How well do first-principles methods describe C2H6O2Se (C2/c)?

Volume
- experiment: 10.22 Å³/atom (243 K, diffraction)
- calculated, r2SCAN+rVV10: 9.53 Å³/atom
- calculated, r2SCAN+D4: 9.72 Å³/atom